Simulation summary

We ran PET-MAD-S 1.6 (machine-learned potential) on MoSi4W (space group P4/nmm) and found that its energy of formation is -0.39 eV/atom.
When Al substituting for Si in N2OSi2 (space group Cmc21) (site fraction 1/12) is calculated with DFT-PBEsol (remark: doubtful), the net spin moment of the cell is 0.174 μB and the largest spin moment on one atom is 0.025 μB.
When Al2CoCu (space group P4/mmm) is calculated with DFT-r2SCAN, the density of states within about 0.4 eV of the Fermi level is 0.282 states/eV per atom, the spin polarisation near the Fermi level is 3.78 % and the largest spin moment on one atom is 0.734 μB.
We ran PET-OMat-S (machine-learned potential) on neutral In on the P site in GaIn3P4 (space group P-43m) (pure-element reservoirs, 32-atom supercell) and found that its defect formation energy is 2.43 eV.
We ran PET-OMat-S (machine-learned potential) on AlAs2GaIn4P4 (space group C222) and found that its energy of formation is -0.30 eV/atom.
When a sheet of Hf3S5Se (space group Cm) (1 layer) is calculated with rVV10, the calculated smallest direct gap is 1.119 eV. Experimentally, bulk Hf3S5Se (alloy, P-3m1) has a band gap of 1.73 eV (300 K, optical absorption edge).
When a neutral Zr vacancy defect in a sheet of ClNZr (24 atoms per supercell) is calculated with PBE0@PBE (remark: doubtful), the calculated widest gap near the Fermi level is 2.176 eV and the net spin moment of the cell is 2 μB.
We ran PBEsol+D3(BJ) on a 2D form of OSb2Te2 (space group C2/m) (thickness of 2 layers) and found that its ionization energy is 4.40 eV.
We ran DFT (LDA) on Ge substituting for Al in AlF4Tl (space group I4/mcm) (site fraction 1/4) (remark: doubtful: it includes the strain energy of another functional's geometry) and found that its substitution energy is 6.80 eV.
When a 2D form of 3R-S2W (space group R3m) (thickness of 3 layers) is calculated with rev-vdW-DF2, the cleavage energy is 0.39 J/m2.
When the collapsed tetragonal As2CaFe2 (101) surface (7.3 Å thick film) is calculated with PET-OMat-S (machine-learned potential), the surface energy is 1.04 J/m2.
We ran SevenNet-0+D3(BJ) (machine-learned potential) on a neutral B self-interstitial in BGaSb2 (space group P-4m2) (pure-element reservoirs, 32-atom supercell) and found that its defect formation energy is 2.05 eV.
When the Ca2PtZn (010) surface (space group Amm2) (4.2 Å thick film) is calculated with DFT-PBE, the mean distance to the nearest neighbour is 2.702 Å, the distance between the film's outermost nuclei is 3.094 Å and the shortest distance between two atoms is 2.544 Å.
When neutral Mo on the Nb site (site 1 of 2) in MoNb2ReS8 (space group Pmm2) (24 atoms per supercell) is calculated with DFT-PBE (remark: doubtful), the density of states within about 0.4 eV of the Fermi level is 0.138 states/eV per atom.
When the Al2Ni (100) surface (space group C2/m) (12.6 Å thick film) is calculated with DFT-PBEsol, the density of states within about 0.2 eV of the Fermi level is 0.459 states/eV per atom.
When the thenardite-type Ag2O4S (010) surface (5.7 Å thick film) is calculated with HSE06@PBE, the calculated smallest direct gap is 3.228 eV.
We ran DFT-PBEsol on the AgAl4 (10-11) surface (space group R-3m) (5.0 Å thick film) and found that its surface energy is 1.01 J/m2.
We ran rev-vdW-DF2 on neutral Ru on the Ir site (next to 7 Al and 1 Ru) in Al4Ir2MoRu2 (space group P3m1) (36 atoms per supercell) and found that its density of states within about 0.4 eV of the Fermi level is 0.740 states/eV per atom.
We ran HSE06@PBE on the (11-20) surface of GaAl2P3 (space group P3m1) (3.9 Å film) and found that its calculated band gap is 2.89 eV.
When a neutral B interstitial defect in B20 AlPt (32-atom supercell, Al-rich conditions) is calculated with DFT (LDA) (remark: doubtful: it includes the strain energy of another functional's geometry), the defect formation energy is 2.38 eV.
When vanadium substituting for Mo in MoO6W (space group P4mm) (site fraction 1/4) is calculated with LAK (remark: doubtful), the net spin moment of the cell is 0.111 μB and the largest spin moment on one atom is 0.009 μB.
We ran DFT-PBE on Cl4K2Pt (space group P4/mmm) and found that its calculated widest gap near the Fermi level is 1.769 eV and its calculated gap between filled and empty levels is 1.769 eV.
We ran WC on the CGa2O (11-20) surface (space group P3m1) (9.9 Å thick film) (remark: doubtful: it includes the strain energy of another functional's geometry) and found that its surface energy is 1.27 J/m2.
We ran RPBE on a neutral O self-interstitial in delafossite CuInO2 (28 atoms per supercell) and found that its net spin moment of the cell is 2 μB and its largest spin moment on one atom is 0.428 μB.
We ran DFT-r2SCAN on the GaIn2P3 (100) surface (space group I-4m2) (6.1 Å thick film) and found that its calculated band gap is 0.62 eV.
We ran DFT (LDA) on H substituting for O (next to 2 Fe) in Ba2FeO6Ta (space group P4/mmm) (dopant: H, 8.33%) (remark: doubtful) and found that its net spin moment of the cell is 5.237 μB and its largest spin moment on one atom is 3.295 μB.
We ran DFT-PBEsol on CInZr2 MAX phase and found that its density of states within about 0.4 eV of the Fermi level is 0.331 states/eV per atom.
We ran DFT-PBE on P substituting for N (site 4 of 6) in Al3GaIn2N6 (space group P3m1) (site fraction 1/18) and found that its calculated widest gap near the Fermi level is 1.042 eV and its calculated gap between filled and empty levels is 1.042 eV.
When AlCu (space group P4/mmm) is calculated with DFT-PBEsol, the volume is 13.1 Å³/atom. Measurements on AlCu (C2/m) find a volume of 14.03 Å³/atom (diffraction).
We ran r2SCAN+rVV10 on a neutral Se vacancy defect (next to 3 Mo) in MoSe2TaTe2 (space group P3m1) (24 atoms per supercell) and found that its mean outward shift of the defect site's first shell of neighbours is -0.016 Å and its largest shift of a host atom is 0.105 Å.
When ZrSn3S8 (space group P2/m) is calculated with PBE+D3(BJ), the hole mass (harmonic mean over directions) is 0.474 m_e.
When S substituting for I in H3ISr2 (space group P-3m1) (site fraction 1/4) is calculated with DFT-PBE (remark: doubtful: the moment doesn't fit the electron count, so bands are partly filled on this k-mesh), the net spin moment of the cell is 0.554 μB and the largest spin moment on one atom is 0.038 μB.